DFT results

vdW-DF2 gives Pd4NiRh (Amm2, #38) a cell volume per atom of 16.1 Å3/atom.
PBEsol predicts that Au4Cr (C2/m, #12) has a cell volume per atom of 16.4 Å3/atom.
SOGGA11 predicts that SnAg8 (I4/mmm, #139) has a cell volume per atom of 19.2 Å3/atom.
PBEsol predicts that Sn2ZnHgSb4 (Ama2, #40) has a cell volume per atom of 32.8 Å3/atom.
PBEsol+U predicts that SnGd (Pm-3m, #221) has a cell volume per atom of 26.6 Å3/atom.
PBEsol gives CdSiP2 (I-42d) (-0.75% biaxial strain in the (001) plane) a cell volume per atom of 20.8 Å3/atom.
r2SCAN gives InBiO3 (Pna21, #33) (+0.8% uniaxial deformation along [010]) a cell volume per atom of 14.2 Å3/atom. Experimentally, unstrained InBiO3 (Pna21) has a volume of 13.99 Å³/atom (diffraction).
LDA gives FeYB (P4/nmm, #129) ((001) in-plane biaxial strain of +3%) a cell volume per atom of 15.3 Å3/atom.
SOGGA11 predicts that InAl5NP3As2 (Pm, #6) has a cell volume per atom of 20.0 Å3/atom.
r2SCAN gives PtNb7 (I4/mmm, #139) a cell volume per atom of 17.5 Å3/atom.
PET-OMAD-S (machine-learned potential) predicts that Ta6AgAu (P4/mmm) has a cell volume per atom of 17.4 Å3/atom.
PBEsol predicts that Cd2N (Pbcn) has a cell volume per atom of 16.5 Å3/atom.
r2SCAN+D3(BJ) gives V2S3Se (P3m1, #156) a cell volume per atom of 17.9 Å3/atom.
rVV10 gives C18H10F2N2O4 (P-1, #2) (under 1 GPa) a cell volume per atom of 9.5 Å3/atom. Experiment gives C18H10F2N2O4 (P-1) at ambient pressure a volume of 10.92 Å³/atom (293 K, diffraction).
PET-OMat-S (machine-learned potential) gives CdPt3Sr2Sb4 (P-4m2, #115) a cell volume per atom of 24.9 Å3/atom.
PBEsol predicts that Ni3Pt3Ti2 (Pmmm, #47) (-0.5% uniaxial deformation along [010]) has a cell volume per atom of 13.1 Å3/atom.